Q: What does HSE06 hybrid DFT give for ordered CuIn$_{0.5}$Al$_{0.5}$S$_2$ (I$\bar{4}$)?
A: The theoretical least direct gap is 2.08 eV.

Q: What does HSE06 hybrid DFT give for BeLi$_2$SiS$_4$ (I$\bar{4}$)?
A: The theoretical least direct gap is 4.19 eV.

Task: estimate the r²SCAN0 result for cubic TiBaO$_3$.
Answer: theoretical least direct gap 4.36 eV, density 6.21 g/cm³ and energy above competing phases 9 meV/atom
Measurements on TiBaO3 (Pm-3m) find a band gap of 3.41 eV (thermal gap from high-temperature equilibrium conductivity (above 600 C), conductivity minimum vs PO2) and a density of 6.02 g/cm³ (cubic).

Q: What does HSE06 hybrid DFT give for AlSiCN (P3m1)?
A: The theoretical least direct gap is 5.36 eV.

Task: estimate the HSE06 hybrid DFT result for ZnCu$_2$SiTe$_2$Se$_2$ (C2).
Answer: theoretical least direct gap 1.39 eV, theoretical band gap with spin-orbit coupling 1.24 eV, density 5.46 g/cm³ and energy above competing phases 16 meV/atom

Task: estimate the HSE06 hybrid DFT result for ordered Mg$_{0.25}$Hg$_{0.25}$Zn$_{0.5}$S (I$\bar{4}$2m).
Answer: theoretical least direct gap 2.68 eV

Task: estimate the HSE06 hybrid DFT result for Nb$_3$Cl$_7$ (niobium chloride) (Cmce).
Answer: theoretical least direct gap 1.41 eV

Q: What does HSE06 hybrid DFT give for Li$_2$BaI$_4$ (lithium barium iodide) (I$\bar{4}$2d)?
A: The theoretical least direct gap is 4.80 eV.

Task: estimate the r²SCANh result for CaMg2Ga2N4 (Cm).
Answer: theoretical least direct gap 2.89 eV, theoretical band gap with spin-orbit coupling 2.89 eV, density 4.23 g/cm³ and energy above competing phases 14 meV/atom

Q: What does HSE06 hybrid DFT give for wurtzite MgS (P63mc)?
A: The theoretical least direct gap is 4.57 eV.

Task: estimate the HSE06 hybrid DFT result for Rb$_2$TeS$_4$ (P2$_1$/c).
Answer: theoretical least direct gap 2.57 eV, theoretical band gap with spin-orbit coupling 2.54 eV, density 2.83 g/cm³ and energy above competing phases 71 meV/atom

Q: What does HSE06 hybrid DFT give for HgAg$_2$GeS$_4$ (Pna2$_1$)?
A: The theoretical least direct gap is 1.52 eV.

Q: What does HSE06 hybrid DFT give for DyCl3 (Cmcm) (remark: 4f levels left out)?
A: The theoretical least direct gap is 4.97 eV.

Q: What does HSE06 hybrid DFT give for BaCdSbF (P4/nmm)?
A: The theoretical least direct gap is 0.87 eV.

Q: What does HSE06 hybrid DFT give for ferroelectric TaLiO$_3$?
A: The theoretical least direct gap is 5.41 eV and the theoretical band gap with spin-orbit coupling is 5.26 eV.
In the lab, TaLiO3 (R3c) shows a smallest direct gap of 4.9 eV (298 K) and a band gap of 4.7 eV.

Task: estimate the HSE06 hybrid DFT result for PuNbO$_4$ (plutonium niobium oxide) (C2/c).
Answer: theoretical least direct gap 2.67 eV and theoretical band gap with spin-orbit coupling 2.50 eV

Q: What does HSE06 hybrid DFT give for MgSm6Ge2S14 (P3, No. 143) (remark: 4f levels left out)?
A: The theoretical least direct gap is 3.07 eV and the theoretical band gap with spin-orbit coupling is 2.85 eV.

Q: What does r²SCANh give for ordered CdSn$_{0.5}$Ge$_{0.5}$P$_2$ (I$\bar{4}$)?
A: The theoretical least direct gap is 1.53 eV, the theoretical band gap with spin-orbit coupling is 1.53 eV, the density is 4.71 g/cm³ and the energy above competing phases is 4 meV/atom.

Task: estimate the DFT-LDA result for Zr3SiO8 (I-42m).
Answer: theoretical least direct gap 4.25 eV

Task: estimate the HSE06 hybrid DFT result for InPS$_4$ (I$\bar{4}$).
Answer: theoretical least direct gap 3.68 eV, density 2.98 g/cm³ and energy above competing phases -16 meV/atom
In the lab, it shows a band gap of 3.44 eV and a density of 3.16 g/cm³ (tetragonal).

Task: estimate the HSE06 hybrid DFT result for hexagonal perovskite Ta$_4$Ba$_5$O$_{15}$.
Answer: theoretical least direct gap 4.67 eV, density 7.96 g/cm³ and energy above competing phases -22 meV/atom

Task: estimate the HSE06 hybrid DFT result for Al$_5$As$_3$Se$_3$ (Pmm2).
Answer: theoretical least direct gap 2.07 eV

Task: estimate the PBE0 result for monoclinic ZrO2 (P21/c).
Answer: theoretical least direct gap 6.09 eV, density 5.83 g/cm³ and energy above competing phases -355 meV/atom
Measurements on it find a smallest direct gap of 5.3 eV (monoclinic, electron energy loss spectroscopy) and a density of 5.7 g/cm³ (monoclinic).

Q: What does r²SCAN+U give for CuCa$_2$Sb$_2$O$_8$ (C2/m)?
A: The theoretical least direct gap is 2.42 eV and the theoretical band gap with spin-orbit coupling is 2.35 eV.